Computed values

PBE+D3(BJ) run on bcc rubidium finished: V/N = 85.6 Å^3/atom; vs measured: volume = 88.23 Å³/atom (77 K, diffraction)